Simulation summary

| formula | space group | theory | average volume per atom [Å³ per atom] | experiment |
|---|---|---|---|---|
| NiO₂ (nickel dioxide) | Pnma, orthorhombic | r2SCAN | 9.0 | - |
| Sc₃ZrON₃ | P4mm, tetragonal | r2SCAN | 11.5 | - |
| SnBi₃Sb₆ (tin bismuth antimonide) | R3m, rhombohedral | r²SCAN+rVV10 | 32.0 | - |
| Cs₄PrDy₂BiSeS₇ | P3m1, trigonal | r2SCAN | 30.5 | - |
| Bi₂AlTe₃ (bismuth aluminum telluride) | P-3m1, trigonal | r²SCAN+D4 | 35.1 | - |
| FeCoNi₂ intermetallic | P4₂/mmc, tetragonal | r2SCAN | 10.8 | - |
| GeWO₄ | Cmmm, orthorhombic | r²SCANh | 10.1 | - |
| W3MoAl4B4 | Pmm2 | r2SCAN | 11.5 | - |
| BeAl₂SiS₆ | Cmc2₁, orthorhombic | HSE06+D3 | 17.3 | - |
| CaPo (calcium polonide) | P6₃/mmc, hexagonal | r²SCAN+rVV10 | 34.5 | - |
| CrOs₃B₈ (chromium osmium boride) | P6₃/mmc, hexagonal | r2SCAN | 8.7 | - |
| Cs₂TlInAs₂ (cesium thallium indium arsenide) | Ibam, orthorhombic | r²SCAN+rVV10 | 34.9 | - |
| Ra6IrPt | R3 | r2SCAN | 55.2 | - |
| PbSe₄ (lead selenide) | P1, triclinic | r²SCAN+rVV10 | 28.6 | - |
| YOF (yttrium oxyfluoride) | P4/n, tetragonal | r2SCAN | 13.5 | YOF (R-3m): volume 13.10 Å³/atom (diffraction) |
| Tl₂AgBrCl₂ | Pnma, orthorhombic | r2SCAN | 30.3 | - |